{"compound": "La₂RbNaO₄", "space_group": "No. 187", "method": "MACE-MPA-0 (machine-learned potential)", "remark": "without LO-TO splitting", "ω_max(Γ) [cm^-1]": 470}
{"compound": "SrAlGe", "space_group": "P-6m2", "method": "rev-vdW-DF2", "remark": "without LO-TO splitting", "ω_max(Γ) [cm^-1]": 344}
{"compound": "HfZr2N3", "space_group": "P21/m", "method": "MACE-MPA-0 (machine-learned potential)", "remark": "without LO-TO splitting", "ω_max(Γ) [cm^-1]": 482}
{"compound": "Pt₇Mo", "space_group": "No. 187", "method": "EAM (force field)", "remark": "without LO-TO splitting", "ω_max(Γ) [cm^-1]": 185}
{"compound": "Y2W", "space_group": "I4/mmm", "system": "at 2 GPa", "method": "hybrid DFT (HSE06)", "remark": "without LO-TO splitting", "ω_max(Γ) [cm^-1]": 186}
{"compound": "TaCs₃O₄", "space_group": "No. 44", "method": "PET-MAD-S 1.6+D3(BJ) (machine-learned potential)", "remark": "without LO-TO splitting", "ω_max(Γ) [cm^-1]": 840}
{"compound": "InSb₃Se₂Te₄", "space_group": "No. 44", "method": "PET-OMat-S (machine-learned potential)", "remark": "without LO-TO splitting", "ω_max(Γ) [cm^-1]": 143}
{"compound": "TaAg6Sb", "space_group": "P4/mmm", "method": "hybrid DFT (HSE06)", "remark": "doubtful: it relaxed to a cell whose proportions differ from the given one's by over 8%; without LO-TO splitting", "ω_max(Γ) [cm^-1]": 156}
{"compound": "Sn₂PbTe₃", "space_group": "No. 164", "method": "vdW-DF2", "remark": "without LO-TO splitting", "ω_max(Γ) [cm^-1]": 115}
{"compound": "scandium phosphate", "space_group": "No. 180", "method": "MACE-MPA-0 (machine-learned potential)", "remark": "without LO-TO splitting", "ω_max(Γ) [cm^-1]": 1126}
{"compound": "CBrN", "space_group": "No. 129", "method": "DFT (LDA)", "remark": "without LO-TO splitting", "ω_max(Γ) [cm^-1]": 2206, "experimental value": "CBrN (Pmmn): highest zone-centre phonon = 2190 cm⁻¹ (polycrystal, 78 K, Raman)"}
{"compound": "Al₃MgSr", "space_group": "No. 119", "method": "DFT-PBEsol", "remark": "without LO-TO splitting", "ω_max(Γ) [cm^-1]": 355}
{"compound": "AgBa₂LiP₂", "space_group": "No. 187", "method": "DFT-PBEsol", "remark": "without LO-TO splitting", "ω_max(Γ) [cm^-1]": 370}
{"compound": "PtNiAl2", "space_group": "Fm-3m", "method": "SevenNet-0 (machine-learned potential)", "remark": "without LO-TO splitting", "ω_max(Γ) [cm^-1]": 206}
{"compound": "GaCu₆", "space_group": "No. 166", "method": "MACE-MPA-0 (machine-learned potential)", "remark": "without LO-TO splitting", "ω_max(Γ) [cm^-1]": 210}
{"compound": "Ga2TeSe", "space_group": "P-3m1", "method": "BEEF-vdW", "remark": "without LO-TO splitting", "ω_max(Γ) [cm^-1]": 274}
{"compound": "SrCsH₃", "space_group": "No. 221", "method": "PET-OMat-S (machine-learned potential)", "remark": "without LO-TO splitting", "ω_max(Γ) [cm^-1]": 988}
{"compound": "Sn₂SrRb₂Se₄", "space_group": "No. 12", "method": "MACE-MPA-0 (machine-learned potential)", "remark": "without LO-TO splitting", "ω_max(Γ) [cm^-1]": 194}
{"compound": "AlRhIrMg", "space_group": "No. 216", "method": "PET-OMat-S (machine-learned potential)", "remark": "without LO-TO splitting", "ω_max(Γ) [cm^-1]": 343}
{"compound": "RbPbP", "space_group": "P63mc", "method": "PET-MAD-S 1.6+D3(BJ) (machine-learned potential)", "remark": "without LO-TO splitting", "ω_max(Γ) [cm^-1]": 274}
{"compound": "tin(IV) fluoride", "space_group": "No. 15", "method": "r2SCAN+D3(BJ)", "remark": "without LO-TO splitting", "ω_max(Γ) [cm^-1]": 546}
{"compound": "copper molybdate", "space_group": "No. 15", "method": "PET-OMat-S (machine-learned potential)", "remark": "without LO-TO splitting", "ω_max(Γ) [cm^-1]": 796}
{"compound": "CdRh₇", "space_group": "No. 225", "method": "hybrid DFT (HSE06)", "remark": "without LO-TO splitting", "ω_max(Γ) [cm^-1]": 261}
{"compound": "CuZr₃P", "space_group": "No. 63", "method": "PET-MAD-S 1.6 (machine-learned potential)", "remark": "without LO-TO splitting", "ω_max(Γ) [cm^-1]": 425}
{"compound": "HgZnSSe", "space_group": "No. 156", "system": "biaxially strained by -3% in the (101̄0) plane", "method": "MACE-MPA-0+D3(BJ) (machine-learned potential)", "remark": "without LO-TO splitting", "ω_max(Γ) [cm^-1]": 304}
{"compound": "ZnSn₂MgTe₄", "space_group": "No. 25", "method": "DFT-PBEsol", "remark": "without LO-TO splitting", "ω_max(Γ) [cm^-1]": 253}
{"compound": "LiHg2TlS4", "space_group": "I-42m", "method": "DFT-PBEsol", "remark": "without LO-TO splitting", "ω_max(Γ) [cm^-1]": 367}
{"compound": "L12 Cu3Ag", "space_group": "Pm-3m", "method": "DFT-PBEsol", "remark": "without LO-TO splitting", "ω_max(Γ) [cm^-1]": 233}
{"compound": "C10H2I2O2S2", "space_group": "P21/c", "system": "at 4.5 GPa", "method": "CHGNet 0.3.0+D3(BJ) (machine-learned potential)", "remark": "without LO-TO splitting", "ω_max(Γ) [cm^-1]": 3192}
{"compound": "InTa₄C₂As", "space_group": "No. 187", "method": "DFT-PBEsol", "remark": "without LO-TO splitting", "ω_max(Γ) [cm^-1]": 664}
{"compound": "RhAgSe₂", "space_group": "No. 166", "method": "DFT (LDA)", "remark": "without LO-TO splitting", "ω_max(Γ) [cm^-1]": 229}
{"compound": "AsFI₂", "space_group": "No. 8", "method": "r2SCAN+D3(BJ)", "remark": "without LO-TO splitting", "ω_max(Γ) [cm^-1]": 567}